Simulation summary

Task: estimate the PET-MAD (a learned potential that was trained on r²SCAN), at its own relaxed structure and not DFT's result for monoclinic K₂SiO₃ (potassium metasilicate) [P2₁/c, No. 14].
Answer: volume 16.7 Å³/atom
In the lab, it shows a volume of 16.80 Å³/atom (diffraction).

Task: estimate the revPBE+D3 result for monoclinic CaFeSi₂O₆ [C2/c, No. 15].
Answer: volume 11.2 Å³/atom
When it is measured, the volume is 11.25 Å³/atom (diffraction).

Task: estimate the RPBE result for orthorhombic Co₂Si (dicobalt silicide) [Pnma, No. 62].
Answer: volume 10.9 Å³/atom
In experiments on it, the volume is 10.89 Å³/atom (diffraction).

Task: estimate the DFT-LDA result for stannite-type copper cadmium tin selenide.
Answer: volume 23.2 Å³/atom
Experiment gives it a volume of 24.26 Å³/atom (diffraction).

Task: estimate the HSEsol result for BaY2ZnO5 [Pnma].
Answer: volume 13.4 Å³/atom
Experimentally, it has a volume of 13.81 Å³/atom (diffraction).

Q: What does r²SCAN+D4 give for spinel cobalt(II) chromite [Fd3̄m, No. 227]?
A: The volume is 10.2 Å³/atom.
In the lab, it shows a volume of 10.34 Å³/atom (diffraction).

Task: estimate the B3LYP result for cubic intermetallic Cu₂MnIn [Fm3̄m, No. 225].
Answer: volume 16.0 Å³/atom
As measured, Cu2MnIn (Fm-3m) has a volume of 14.80 Å³/atom (diffraction).

Task: estimate the PBE+D3 result for NbI5 [P-1].
Answer: volume 37.2 Å³/atom
In the lab, it shows a volume of 37.95 Å³/atom (diffraction).

Task: estimate the r²SCAN-L result for α-trizinc diphosphide.
Answer: volume 18.4 Å³/atom
Experimentally, Zn3P2 (P42/nmc) has a volume of 18.59 Å³/atom (diffraction).

Task: estimate the LAK result for Eu3S4 [I-43d].
Answer: volume 23.6 Å³/atom
As measured, it has a volume of 20.52 Å³/atom (diffraction).

Task: estimate the AM05 result for tetragonal chromium boride (Cr₅B₃) [I4/mcm, No. 140].
Answer: volume 8.9 Å³/atom
As measured, it has a volume of 9.91 Å³/atom (diffraction).

Q: What does PBE0 give for monoclinic copper difluoride?
A: The volume is 11.8 Å³/atom.
As measured, it has a volume of 11.45 Å³/atom (diffraction).